Calculated properties

According to DFT (r2SCAN), rhombohedral ordered CdS$_{0.25}$Se$_{0.25}$Te$_{0.5}$ [R$\bar{3}$m] (at p = 1.5 GPa) (remark: without LO-TO splitting) has a highest zone-center phonon of 206 cm⁻¹. According to r²SCAN+D3(BJ), GaClBr2 [P1] (remark: without LO-TO splitting) has a highest zone-center phonon of 282 cm⁻¹. According to DFT (PBEsol), trigonal CGeSn$_{6}$ [P3m1] (under biaxial strain of +1.2% in the (0001) plane) (remark: without LO-TO splitting) has a highest zone-center phonon of 508 cm⁻¹. At the DFT (PBEsol) level, SrTiPt2Ga [I-4m2] (-0.5% biaxial strain in the (001) plane) (remark: without LO-TO splitting) shows a highest zone-center phonon of 250 cm⁻¹. At the DFT (PBEsol) level, orthorhombic CaCuIn$_{2}$ [Cmcm] (at p = 1 GPa) (remark: without LO-TO splitting) shows a highest zone-center phonon of 194 cm⁻¹. According to GFN1-xTB (tight binding), Bi4Se2S [R-3m] (at 4.5 GPa) (remark: without LO-TO splitting) has a highest zone-center phonon of 294 cm⁻¹. At the DFT (r2SCAN) level, HfGe2 [Fddd] (on the lattice of TiGe2) (remark: without LO-TO splitting) shows a highest zone-center phonon of 294 cm⁻¹. At the DFT (PBEsol) level, PdCo8 [I4/mmm] (remark: without LO-TO splitting) shows a highest zone-center phonon of 290 cm⁻¹. According to DFT (r2SCAN), orthorhombic C$_{3}$GeSi$_{4}$ [Pmm2] (remark: without LO-TO splitting) has a highest zone-center phonon of 796 cm⁻¹. In the lab, CdTe (F-43m) shows a highest zone-centre phonon of 141 cm⁻¹ (Raman scattering). According to AM05, wurtzite CdTe (remark: without LO-TO splitting) has a highest zone-center phonon of 140 cm⁻¹. According to rVV10, trigonal ordered ZrS$_{1.5}$Se$_{0.5}$ [P$\bar{3}$m1] (remark: without LO-TO splitting) has a highest zone-center phonon of 309 cm⁻¹. At the DFT (r2SCAN) level, tetragonal Ba$_{2}$Cu [I4/mmm] (same cell size and shape as Ba$_{2}$Ag) (remark: without LO-TO splitting) shows a highest zone-center phonon of 92 cm⁻¹.